DFT results

LDA predicts that YPb3 (Pm-3m) has a shear modulus (Hill average) of 14.22 GPa, a Young's modulus (Hill average) of 39.64 GPa, an elastic constant C11 of 69.91 GPa, an elastic constant C12 of 58.21 GPa, an elastic constant C44 of 25.38 GPa and a Poisson's ratio (Hill average) of 0.394.
PET-OMat-S (machine-learned potential) gives RuCo2Si6 (Immm) a shear modulus (Hill average) of 39.38 GPa and a Young's modulus (Hill average) of 109.7 GPa.
PBE gives PbTiO2Se (P4/mmm) (remark: doubtful) a shear modulus (Hill average) of 54.71 GPa, a Young's modulus (Hill average) of 139.7 GPa, an elastic constant C11 of 243.3 GPa, an elastic constant C12 of 139.6 GPa, an elastic constant C13 of 28.24 GPa and an elastic constant C33 of 142.1 GPa.
PBEsol predicts that CuGaSSe (Pmm2) has a shear modulus (Hill average) of 32.89 GPa, a Young's modulus (Hill average) of 86.57 GPa, a Poisson's ratio (Hill average) of 0.316, a longitudinal speed of sound in a polycrystal of 4.888 km/s and a transverse speed of sound in a polycrystal of 2.536 km/s.
PET-OMat-S (machine-learned potential) gives RbYCr2O6 (P4/mmm) a shear modulus (Hill average) of 59.19 GPa, a Young's modulus (Hill average) of 156.9 GPa, an elastic constant C11 of 178.8 GPa, an elastic constant C12 of 152.9 GPa, an elastic constant C13 of 95.94 GPa and an elastic constant C33 of 315.4 GPa.
LDA gives B1 lead(II) telluride a shear modulus (Hill average) of 29.89 GPa, a Young's modulus (Hill average) of 74.55 GPa, a Poisson's ratio (Hill average) of 0.247, a longitudinal speed of sound in a polycrystal of 3.212 km/s, a transverse speed of sound in a polycrystal of 1.861 km/s and an elastic Debye temperature of 193.3 K. When it is measured, the shear modulus is 21.1 GPa (rock salt, ultrasonic sound velocity), the Young's modulus is 58 GPa, the Poisson's ratio is 0.27 (cubic, polycrystal, 293 K, isotropic average from single-crystal data), the longitudinal speed of sound is 2910 m/s (300 K, ultrasonic pulse-echo), the transverse speed of sound is 1600 m/s (NaCl type) and the Debye temperature is 136 K (from elastic constants, ultrasonic wave velocity).
GFN1-xTB (tight binding) predicts that ordered Sn0.25Si0.75 (P-4m2) has a shear modulus (Hill average) of 32.37 GPa, a Young's modulus (Hill average) of 85.59 GPa, an elastic constant C11 of 128.0 GPa, an elastic constant C12 of 44.39 GPa, an elastic constant C13 of 65.31 GPa and an elastic constant C33 of 116.3 GPa.
MACE-MPA-0 (machine-learned potential) gives Ba3CaAs2O (P4/mmm) a shear modulus (Hill average) of 10.94 GPa, a Young's modulus (Hill average) of 29.01 GPa, an elastic constant C11 of 40.91 GPa, an elastic constant C12 of 16.32 GPa, an elastic constant C13 of 13.93 GPa and an elastic constant C33 of 93.69 GPa.
MACE-MPA-0 (machine-learned potential) predicts that Heusler Ni2MgIn has a shear modulus (Hill average) of 42.64 GPa, a Young's modulus (Hill average) of 112.8 GPa, an elastic constant C11 of 130.1 GPa, an elastic constant C12 of 94.47 GPa, an elastic constant C44 of 75.51 GPa and a Poisson's ratio (Hill average) of 0.323.
PBE predicts that cubic perovskite potassium manganese trifluoride (Pm-3m) has a shear modulus (Hill average) of 26.84 GPa, a Young's modulus (Hill average) of 70.42 GPa, a largest spin moment on one atom of 4.138 μB, a Poisson's ratio (Hill average) of 0.312, a longitudinal speed of sound in a polycrystal of 5.452 km/s and a transverse speed of sound in a polycrystal of 2.850 km/s. When KMnF3 (Pm-3m) is measured, the shear modulus is 32.5 GPa (VRH average of elastic constants of Aleksandrov et al.), the ordered moment is 5 μB (perovskite, for Mn), the Poisson's ratio is 0.294 (cubic perovskite, 298 K, Hill average of single-crystal elastic constants, ultrasonic pulse), the longitudinal speed of sound is 5.581 km/s (cubic perovskite, 298 K, Hill average of single-crystal elastic constants, ultrasonic pulse) and the transverse speed of sound is 3.014 km/s (cubic perovskite, 298 K, Hill average of single-crystal elastic constants, ultrasonic pulse).
PET-OMat-S (machine-learned potential) gives Hg2BeTe3 (Imm2) a shear modulus (Hill average) of 17.77 GPa and a Young's modulus (Hill average) of 46.26 GPa.
PET-OMAD-S (machine-learned potential) predicts that Li4Na2HgPb (P4/mmm) has a shear modulus (Hill average) of 9.91 GPa, a Young's modulus (Hill average) of 25.72 GPa, an elastic constant C11 of 45.22 GPa, an elastic constant C12 of 2.10 GPa, an elastic constant C13 of 15.42 GPa and an elastic constant C33 of 33.85 GPa.
MACE-MPA-0 (machine-learned potential) gives half-Heusler lanthanum platinum bismuthide (F-43m) a shear modulus (Hill average) of 31.42 GPa, a Young's modulus (Hill average) of 83.24 GPa, an elastic constant C11 of 124.9 GPa, an elastic constant C12 of 56.11 GPa, an elastic constant C44 of 29.57 GPa and a Poisson's ratio (Hill average) of 0.325.
PET-OMat-S (machine-learned potential) gives TiNbGe2Si2 (C2) a shear modulus (Hill average) of 98.38 GPa, a Young's modulus (Hill average) of 238.9 GPa, a Poisson's ratio (Hill average) of 0.214, a longitudinal speed of sound in a polycrystal of 6.630 km/s, a transverse speed of sound in a polycrystal of 4.000 km/s and an elastic Debye temperature of 529.2 K.
r²SCAN predicts that greenockite (cadmium sulphide) has a shear modulus (Hill average) of 16.87 GPa, a Young's modulus (Hill average) of 46.29 GPa, an elastic constant C11 of 84.33 GPa, an elastic constant C12 of 51.90 GPa and an elastic constant C13 of 44.65 GPa. Measurements on it find a shear modulus of 15 GPa, a Young's modulus of 42 GPa (hexagonal, 293 K, polycrystal average from single-crystal data), a C11 of 88.4 GPa (greenockite, single crystal), a C12 of 58.1 GPa (hexagonal, single crystal) and a C13 of 46.3 GPa (wurtzite).
PBE predicts that InGa3Al2P6 (Pm) has a shear modulus (Hill average) of 45.66 GPa, a Young's modulus (Hill average) of 114.0 GPa, a Poisson's ratio (Hill average) of 0.248, a Vickers hardness (empirical estimate) of 6.895 GPa and a longitudinal speed of sound in a polycrystal of 6.155 km/s.
PET-OMAD-S (machine-learned potential) gives ordered Ta0.5Nb0.5N (Pmm2) a shear modulus (Hill average) of 197.0 GPa, a Young's modulus (Hill average) of 486.7 GPa, a Poisson's ratio (Hill average) of 0.235, a longitudinal speed of sound in a polycrystal of 6.956 km/s, a transverse speed of sound in a polycrystal of 4.092 km/s and an elastic Debye temperature of 613.7 K.
r²SCAN predicts that Al3BiAsSb (P3m1) has a shear modulus (Hill average) of 32.83 GPa, a Young's modulus (Hill average) of 82.45 GPa, an elastic constant C11 of 104.7 GPa, an elastic constant C12 of 33.61 GPa and an elastic constant C13 of 28.40 GPa.
CHGNet 0.3.0 (machine-learned potential) gives cubic cesium lead tribromide a shear modulus (Hill average) of 3.25 GPa, a Young's modulus (Hill average) of 9.20 GPa, an elastic constant C11 of 28.73 GPa, an elastic constant C12 of 13.50 GPa, an elastic constant C44 of 1.68 GPa and a Poisson's ratio (Hill average) of 0.417. Measurements on CsPbBr3 (Pm-3m) find a C44 of 2.45 GPa (at 420 K, by inelastic neutron scattering, on a single crystal). Measurements on CsPbBr3 (Pnma) find a Young's modulus of 15.8 GPa.
PET-MAD-S 1.6+D3(BJ) (machine-learned potential) predicts that PbSrF2I2 (R-3m) has a shear modulus (Hill average) of 7.64 GPa, a Young's modulus (Hill average) of 20.45 GPa, an elastic constant C11 of 56.97 GPa, an elastic constant C12 of 17.98 GPa, an elastic constant C13 of 8.61 GPa and an elastic constant C33 of 25.11 GPa.
MACE-MPA-0 (machine-learned potential) predicts that NiNaF3 (Pm-3m) has a shear modulus (Hill average) of 40.19 GPa, a Young's modulus (Hill average) of 104.5 GPa, an elastic constant C11 of 159.7 GPa, an elastic constant C12 of 50.40 GPa, an elastic constant C44 of 32.65 GPa and a Poisson's ratio (Hill average) of 0.299.
PBEsol gives TiGe (F-43m) (on the lattice of SnGe) a shear modulus (Hill average) of 4.70 GPa, a Young's modulus (Hill average) of 13.41 GPa, an elastic constant C11 of 34.54 GPa, an elastic constant C12 of 28.01 GPa and an elastic constant C44 of 6.00 GPa.
LDA gives CaZnO2 (P3m1) a shear modulus (Hill average) of 22.45 GPa, a Young's modulus (Hill average) of 63.04 GPa, an elastic constant C11 of 146.8 GPa, an elastic constant C12 of 90.29 GPa and an elastic constant C13 of 94.26 GPa.
PET-OMAD-S (machine-learned potential) gives Ba2ScVN4 (P4mm) a shear modulus (Hill average) of 40.89 GPa, a Young's modulus (Hill average) of 108.3 GPa, an elastic constant C11 of 162.4 GPa, an elastic constant C12 of 131.8 GPa, an elastic constant C13 of 63.20 GPa and an elastic constant C33 of 122.7 GPa.
PET-MAD-S 1.6 (machine-learned potential) predicts that ZnGeN2 (R3m) has a shear modulus (Hill average) of 88.71 GPa, a Young's modulus (Hill average) of 224.6 GPa, an elastic constant C11 of 304.5 GPa, an elastic constant C12 of 107.5 GPa, an elastic constant C13 of 71.06 GPa and an elastic constant C33 of 330.6 GPa.
PET-OMat-S (machine-learned potential) predicts that RuRhCo (Imm2) has a shear modulus (Hill average) of 140.2 GPa, a Young's modulus (Hill average) of 343.5 GPa, a Poisson's ratio (Hill average) of 0.225, a longitudinal speed of sound in a polycrystal of 5.904 km/s, a transverse speed of sound in a polycrystal of 3.515 km/s and an elastic Debye temperature of 494.9 K.
GFN1-xTB (tight binding) gives wurtzite Si0.5Ge0.5 (P63mc) a shear modulus (Hill average) of 37.97 GPa, a Young's modulus (Hill average) of 97.61 GPa and an energy relative to the Cm structure of 29.95 meV/atom.
PBE+D3(BJ) gives ordered In0.8Ga0.2P0.4Sb0.6 (R3m) (remark: doubtful) a shear modulus (Hill average) of 18.79 GPa, a Young's modulus (Hill average) of 50.27 GPa, a Poisson's ratio (Hill average) of 0.337, a Vickers hardness (empirical estimate) of 2.838 GPa, a longitudinal speed of sound in a polycrystal of 3.815 km/s and a transverse speed of sound in a polycrystal of 1.891 km/s.
PET-OMat-S (machine-learned potential) gives Ta3GeSi5 (Cm) a shear modulus (Hill average) of 112.4 GPa, a Young's modulus (Hill average) of 275.8 GPa, a Poisson's ratio (Hill average) of 0.227, a longitudinal speed of sound in a polycrystal of 5.857 km/s, a transverse speed of sound in a polycrystal of 3.482 km/s and an elastic Debye temperature of 465.0 K.
rev-vdW-DF2 predicts that 2H-tungsten diselenide (P63/mmc) has a shear modulus (Hill average) of 37.76 GPa, a Young's modulus (Hill average) of 90.72 GPa, an elastic constant C11 of 191.5 GPa, an elastic constant C12 of 38.08 GPa and an elastic constant C13 of 11.50 GPa. As measured, WSe2 (P63/mmc) has a Young's modulus of 258.6 GPa (monolayer).
PBEsol gives titania (P3221) a shear modulus (Hill average) of 13.04 GPa, a Young's modulus (Hill average) of 35.53 GPa, an elastic constant C11 of 67.30 GPa, an elastic constant C12 of 27.95 GPa and an elastic constant C13 of 32.99 GPa. Experiment gives TiO2 (phase not stated) a Young's modulus of 283 GPa (298 K, isotropic average from single-crystal elastic constants). Experiment gives TiO2 (tetragonal) a shear modulus of 113 GPa (293 K, polycrystal average from single-crystal data).
PET-OMAD-S (machine-learned potential) predicts that RuZr2N3 (P-3m1) has a shear modulus (Hill average) of 151.8 GPa, a Young's modulus (Hill average) of 380.8 GPa, an elastic constant C11 of 480.6 GPa, an elastic constant C12 of 140.3 GPa, an elastic constant C13 of 173.1 GPa and an elastic constant C33 of 393.2 GPa.